First-principles data

[SevenNet-0 (machine-learned potential)] cubic perovskite PbSnO3 in Pm-3m, No. 221: cell volume per atom = 14 Å^3/atom; vs measured: PbSnO3 (Fd-3m): volume = 15.39 Å³/atom (diffraction)
[PBEsol] LaYRu6Si4 in Pmmm, -1% biaxial strain in the (010) plane: cell volume per atom = 16 Å^3/atom
[r2SCAN] HfTi2VO8 in Pm, No. 6: cell volume per atom = 11 Å^3/atom
[rSCAN] Na3As-type Na3Sb: cell volume per atom = 29 Å^3/atom; vs measured: volume = 29.48 Å³/atom (diffraction)
[PBEsol] SnO2 in P3221: cell volume per atom = 16 Å^3/atom; vs measured: SnO2 (P42/mnm): volume = 11.92 Å³/atom (diffraction)
[GFN1-xTB (tight binding)] Ag2Br3 in R-3c, No. 167: cell volume per atom = 27 Å^3/atom
[PBEsol] ordered Hf0.25Zr0.75N in P4/mmm, No. 123: cell volume per atom = 12 Å^3/atom
[SevenNet-l3i5 (machine-learned potential)] AuAg2Sn in P-6m2: cell volume per atom = 23 Å^3/atom